At the DFT-PBEsol level, LuInGa2O6 in R3 shows an effective mass of electrons of 0.26 m_e.
According to DFT (LDA), Rb2Sn2H5Br in P4/mmm (remark: doubtful) has an electronic density of states near the Fermi level (within about 0.2 eV) of 0.084 states/eV per atom.
At the rVV10 level, Sn2Re2SeTe7 in P3m1 shows an average volume per atom of 29.0 Å³ per atom.
According to PBE+D3(BJ), 2H-SnS2 in P-3m1 (at a pressure of 3 GPa) has a total (electronic + ionic) dielectric constant of 16.9. When SnS2 (P-3m1) at ambient pressure is measured, the static permittivity is 17.8 (in the basal plane).
At the MACE-MPA-0 (machine-learned potential) level, HfGe2Si3N8 in Pm (-0.8% biaxial strain parallel to (100)) shows a total energy per atom referenced to zero strain of 1.451 meV/atom and an average in-plane stress (tensile positive) of -2.424 GPa.
According to DFT-PBE, Be2Cd2SeTe3 in R3m has an average volume per atom of 27.6 Å³ per atom.
At the DFT (LDA) level, NaPdGa8 in C2/m (remark: doubtful: it includes the strain energy of another functional's geometry) shows an E_form of -0.13 eV atom⁻¹.
At the DFT (LDA) level, GaS in R-3m (-1.2% biaxial strain parallel to (0001)) shows an effective mass of electrons of 0.48 m_e.